Computed values

[DFT (PBEsol)] MnTiSb2 in P-3m1: volume per atom = 20.0 A^3/atom
[r2SCAN-L] FeCoAl2 in P4/mmm: net magnetic moment μ = 0.12 μB per atom
[PET-OMat-S (machine-learned potential)] IrAl8 in I4/mmm: E_f = -0.21 eV/atom
[DFT (PBEsol)] Au2In5 in C2/m: mass per unit volume = 9.866 g/cm³, mean NN distance = 2.896 Å, cell length a = 6.184 Å, unit-cell parameter b = 3.558 Å, c lattice constant = 14.94 Å, β (conventional cell) = 97.59 degrees
[DFT (r2SCAN)] Ti3RuCoCu in I4/mmm, -1.5% biaxial strain in the (001) plane: computed band gap Eg = 0.00 eV
[PET-MAD-S 1.6 (machine-learned potential)] Sc3NiZn2 in P-3m1, at 12 GPa: volume per atom = 15.5 A^3/atom
[N12] BaSrAu2Sn in Imm2, Imm2 ordered phase, 47% dissimilar pairs: density of states within about 0.4 eV of the Fermi energy = 0.399 states/eV per atom
[DFT (LDA)] FeCoB2 in Amm2, ε_biax = +3% in the (100) plane: density of states within about 0.2 eV of the Fermi energy = 0.682 states/eV per atom, mean Fermi speed = 2.075 10⁵ m/s, spin polarisation of the electronic states near the Fermi level = -27.35 %, largest local magnetic moment (spin contribution) = 0.902 μB
[HSE06+D3(BJ)] BaSbS2F in P21/c: computed band gap Eg = 2.61 eV
[HSE12+SOC] orthorhombic perovskite strontium molybdenum trioxide in Imma: computed band gap Eg = 0.00 eV
[DFT (r2SCAN)] ScFeSb in P63mc, ferromagnetic configuration: net magnetic moment μ = 0.64 μB per atom
[SevenNet-0 (machine-learned potential)] Zr6O2N in P-31m: volume per atom = 15.7 A^3/atom
[vdW-DF2] La2NiCd4Ge2 in I4/mmm: volume per atom = 26.5 A^3/atom
[DFT (PBEsol)] Mg2C3 (dimagnesium tricarbide) in Pnnm, ε_biax = -1% in the (001) plane: total energy per atom referenced to zero strain = 1.569 meV/atom, average in-plane stress (σxx + σyy)/2 (tensile > 0) = -1.955 GPa
[DFT (r2SCAN)] Ir3Co4 in Immm, at 9 GPa: net magnetic moment μ = 1.34 μB per atom
[r2SCAN+rVV10] TlGeS3 in P-31m: volume per atom = 23.4 A^3/atom
[MS-PBEl] TaMnCo2 in P4/mmm, spins up-up-down: largest local magnetic moment (spin contribution) = 1.962 μB
[PBEsol+DMFT] Ni3Te4 in R-3m, at 10 GPa: maximum long-time d-shell magnetic moment in the paramagnetic phase = 0.116 μB, maximum instantaneous local moment of a d shell = 0.986 μB, quasiparticle mass enhancement = 1.244
[DFT (PBEsol)] CaFeAs2O6 in R3 (remark: doubtful: the gap is so narrow that the bands may be inverted): average electron effective mass = 0.80 m_e
[DFT (r2SCAN)] In2Sb2B3N7 in Imm2: mass per unit volume = 6.264 g/cm³, mean NN distance = 1.849 Å, cell length a = 2.958 Å, unit-cell parameter b = 2.965 Å, c lattice constant = 36.49 Å, average nearest-neighbor distance at the 4-coordinate Sb site = 2.301 Å
[HISS] Mg4NiRhRu2Sb4 in I222: density of states within about 0.4 eV of the Fermi energy = 0.337 states/eV per atom
[DFT (r2SCAN)] Mg2Zn2S3Se in R3m: E_f = -1.24 eV/atom
[DFT (PBEsol)] SrZnSi2O6 in R-3, on the lattice of SrZnC2O6: hole effective mass (harmonic mean over directions) = 1.836 m_e
[GLLB-SC] defect chalcopyrite HgGa2Se4 in I-4: hole effective mass (harmonic mean over directions) = 0.300 m_e
[PET-OMat-S (machine-learned potential)] MoTi3NiSi7 in Pmm2 (remark: without LO-TO splitting): highest optical phonon frequency at Γ = 455 cm-1
[DFT (LDA)] Fe6BSi2 in P-62m, +3% biaxial strain in the (0001) plane: net magnetic moment μ = 1.30 μB per atom
[DFT (PBEsol)] Fe3Cu5 in P2/m, at 8 GPa (remark: doubtful): longest center-to-vertex distance in the Fe coordination polyhedron = 2.554 Å, (V − V0)/V0 = -4.195 %
[DFT (PBEsol)] K2CdPb in Cmcm: volume per atom = 37.5 A^3/atom [lab value: K2CdPb (Ama2): volume = 38.04 Å³/atom (diffraction)]
[SOGGA11] Ti2NbMo5 in P42/mmc (remark: doubtful: it includes the strain energy of another functional's geometry): E_f = -0.09 eV/atom
[DFT (PBEsol)] AuAlSnSe4 in P1: volume per atom = 25.4 A^3/atom
[DFT (PBEsol)] NaCdCl3 in R-3: second-order elastic constant C33 = 36.20 GPa, second-order elastic constant C44 = 9.91 GPa, ν (Hill average) = 0.351, longitudinal wave speed cL in a polycrystal = 3.584 km s⁻¹, polycrystalline transverse sound velocity = 1.718 km s⁻¹, elastic Debye temperature θD = 198.2 K
[DFT (LDA)] MgHCl in P63/mmc, +2.25% biaxial strain in the (11-20) plane, other dimensions held: average electron effective mass = 0.38 m_e